O6RuSr2Ti (space group I4/m), +2.4% biaxial strain in (001), no Poisson relaxation; rev-vdW-DF2; net magnetization 0.20 μB per atom
zincblende AlAs (space group F-43m), (001) plane strained biaxially by -4.5%; GFN1-xTB (tight binding); E_strained − E_unstrained 24.92 meV/atom; average in-plane stress (tensile positive) -4.422 GPa
Ca2O6SiTi (space group P4/mmm), ordered P4/mmm structure with 67% unlike-atom pairs; PET-OMAD-S (machine-learned potential); ΔE vs. Fm-3m order 27.11 meV/atom
Ba2MoO6Zn (space group Fm-3m), at 12 GPa; GGA-PBE; cell parameter a 7.995 Å; theoretical density 6.915 g/cm³; nearest-neighbor distance averaged over all atoms 2.115 Å; shortest center-to-vertex distance in the Mo coordination polyhedron 1.916 Å; first-shell Mo bond distance (max.) 1.916 Å; change in cell volume -7.646 %; vs measured: Ba2MoO6Zn (Fm-3m) at ambient pressure: a = 8.103 Å
ordered Mo0.5W0.5S2 (space group C2/m), (100) plane strained biaxially by +1%; GFN1-xTB (tight binding); computed lowest direct bandgap 1.956 eV; vs measured: unstrained Mo0.5W0.5S2 (alloy, 2H, P63/mmc): smallest direct gap = 1.94 eV (80 K, reflectance spectroscopy)
GeS4Sb2 (space group I-4m2); r2SCAN+rVV10; theoretical density 4.636 g/cm³; nearest-neighbor distance averaged over all atoms 2.691 Å; cell parameter a 5.439 Å; unit cell dimension c 10.76 Å; shortest distance between germanium and a neighbouring atom 2.669 Å
AlIn2PSb2 (space group Cm), (001) plane strained biaxially by -0.8%; optB88-vdW; E_strained − E_unstrained 0.966 meV/atom; average in-plane stress (tensile positive) -0.631 GPa
SrVF7 (space group P21/m); r²SCAN; maximum site-projected spin moment 0.000 Bohr magnetons